Simulation summary

N12-SX gives monoclinic Ga2In3Sc3N8 in P2/m a computed largest energy gap near the Fermi level of 2.433 eV and a computed electronic gap between occupied and empty levels of 2.433 eV.

r2SCANh gives a neutral Lu-on-La antisite in LaLuAl2O6 in Imm2 (40-atom cell) a computed largest energy gap near the Fermi level of 5.841 eV and a computed electronic gap between occupied and empty levels of 5.841 eV.

hybrid DFT (HSE06) gives an Au-on-Cd substitution (site 2 of 2) in monoclinic HgCd2Mg3S6 in Cm (1 of 6 replaced) a computed largest energy gap near the Fermi level of 1.538 eV, a computed electronic gap between occupied and empty levels of 0.578 eV, a total spin magnetic moment of the cell of 1 Bohr magnetons and a largest local magnetic moment (spin contribution) of 0.290 Bohr magnetons.

hybrid DFT (HSE06) predicts that an Ir-on-Si substitution in ilmenite-type MgSiO3 (1 of 14 replaced) has a computed largest energy gap near the Fermi level of 3.401 eV, a computed electronic gap between occupied and empty levels of 1.877 eV, a total spin magnetic moment of the cell of 1 Bohr magnetons and a largest local magnetic moment (spin contribution) of 0.732 Bohr magnetons. In the lab, undoped MgSiO3 (enstatite, Pbca) shows a band gap of 8.8 eV (300 K, normal-incidence specular reflectance).

hybrid DFT (HSE06) predicts that monoclinic Sr4GeSeI2 in P2/m has a computed largest energy gap near the Fermi level of 0.648 eV and a computed electronic gap between occupied and empty levels of 0.648 eV.

DD-RSH-CAM gives monoclinic Zn3SSeTe in Pm a computed largest energy gap near the Fermi level of 2.307 eV and a computed electronic gap between occupied and empty levels of 2.307 eV.

DD-r2SCANH gives Ru substituting for Si in CdI2-type SiS2 in P-3m1 (1 in 9) (remark: doubtful: the run may have ended in a false, metastable or unconverged electronic or spin state) a computed largest energy gap near the Fermi level of 0.953 eV and a computed electronic gap between occupied and empty levels of 0.000 eV.

DD-RSH-CAM predicts that a Ta-on-Nb substitution (3-fold site) in hexagonal perovskite Nb4Ba5O15 (1 of 4 replaced) has a computed largest energy gap near the Fermi level of 4.954 eV and a computed electronic gap between occupied and empty levels of 4.954 eV. As measured, undoped Nb4Ba5O15 (P-3m1) has a band gap of 3.59 eV (powder, UV-vis diffuse reflectance).

hybrid DFT (HSE06) predicts that CuPN2 in I-42d has a computed largest energy gap near the Fermi level of 3.336 eV and a computed electronic gap between occupied and empty levels of 3.336 eV.

DD-r2SCANH predicts that Se substituting for Nb in ilmenite-type LiNbO3 in R-3 (1 in 8) (remark: doubtful) has a computed largest energy gap near the Fermi level of 2.541 eV. Experiment gives undoped LiNbO3 (R3c) an optical gap of 3.83 eV (optical absorption).

hybrid DFT (HSE06) predicts that zinc-blende ZnPo has a computed largest energy gap near the Fermi level of 0.474 eV and a computed electronic gap between occupied and empty levels of 0.474 eV.

PBEsol+D3 gives a neutral Si vacancy (site 2 of 2) in monoclinic SnGeSi2O8 in P2 (supercell of 24 atoms) a computed largest energy gap near the Fermi level of 2.402 eV and a computed electronic gap between occupied and empty levels of 0.160 eV.

vdW-DF-C09 gives a N-on-O substitution (site 3 of 5) in monoclinic TiLu2SiO7 in Cm (1 of 21 replaced) a computed largest energy gap near the Fermi level of 2.784 eV and a computed electronic gap between occupied and empty levels of 0.430 eV.

hybrid DFT (HSE06) predicts that a 2D form of Ga3In3SSe5 has a computed largest energy gap near the Fermi level of 2.372 eV and a computed electronic gap between occupied and empty levels of 2.372 eV.

DFT-PBEsol gives Sn substituting for In (next to 1 In and 3 S) in In3GaSeS3 in Pm (1 in 12) (remark: doubtful: it relaxed to a cell whose proportions differ from the given one's by over 8%) a computed largest energy gap near the Fermi level of 0.297 eV and a computed electronic gap between occupied and empty levels of 0.000 eV.

hybrid DFT (HSE06) gives a Ga-on-Si substitution in tetragonal Ag2BeSiS4 in I-4 (1 of 5 replaced) a computed largest energy gap near the Fermi level of 3.317 eV and a computed electronic gap between occupied and empty levels of 0.000 eV.